Formula	Symmetry	Case	Method	Result	experimental value
Ta2O5	#8	-	r2SCAN	calculated smallest direct gap 3.615 eV	Ta2O5 (Amm2): band gap = 4.0 eV (powder, diffuse reflectance)
SrCaGaTaO6	I-4	+1.2% biaxial strain in the (001) plane	PBEsol	energy relative to the unstrained cell 2.536 meV/atom; mean in-plane stress, positive in tension 3.050 GPa	-
Ni4AgCuSn2	#123	+1% uniaxial strain along [100]	revTPSS	density of states within about 0.2 eV of the Fermi level 0.547 states/eV per atom	-
ZrTa2N3	P-3m1	-	PBEsol	density of states within about 0.2 eV of the Fermi level 0.388 states/eV per atom	-